monoclinic Ge2Hg2S3Te in Cm | WC | computed band gap Eg 0.00 eV
tetragonal KIn3As2Se2 in P-4m2 | DFT-LDA (remark: doubtful: the gap is so narrow that the bands may be inverted) | direction-averaged hole mass mh (harmonic mean) 0.541 mₑ
orthorhombic C4H6I2N2Zn in Cmcm, at 4 GPa | DFT-LDA | average volume per atom 12.8 Å3/atom [measured: C4H6I2N2Zn (Cmcm) at ambient pressure: volume 17.37 Å³/atom (220 K, diffraction)]
LaPtPb2Si in I4mm, +2.4% uniaxial strain along [110] | OFR2 | near-Fermi-level density of states (DOS, window half-width ≈ 0.2 eV) 0.306 states/eV per atom
cubic Ti5Ir3 in Im-3m | HSE06 hybrid DFT | lowest zone-center optical phonon frequency (negative if imaginary) 117.8 cm-1
M-type LuTaO4 in C2/c, -1% biaxial strain in the (001) plane | PET-OMat-S (machine-learned potential) | ΔE vs. the undeformed cell 1.935 meV/atom | mean in-plane stress (negative in compression) -2.594 GPa
orthorhombic Mo3CoPt2Ni2 in Pmmm | DFT (PBEsol) | magnetic moment per atom 0.04 μB/atom
monoclinic Sn7Si2C3 in Cm | MACE-MPA-0 (machine-learned potential) | ΔEf 0.58 eV atom⁻¹
trigonal KHgTlCl6 in P312 | DFT (PBEsol) | incompressibility 15 GPa
orthorhombic Nb4Ga3Al in Pmm2 | MS-B86bl | near-Fermi-level density of states (DOS, window half-width ≈ 0.2 eV) 0.269 states/eV per atom
tetragonal cesium lead tribromide, +2.4% isotropic strain within the (001) plane | HSE06 hybrid DFT (remark: doubtful: the result may have an error that comes from the set-up or the analysis) | CBM effective mass 0.27 mₑ
hexagonal TlCuSe in P6_3/mmc | BEEF-vdW (remark: doubtful: differences from other cells or methods may come from unequal k-meshes, smearings or other settings) | incompressibility 37 GPa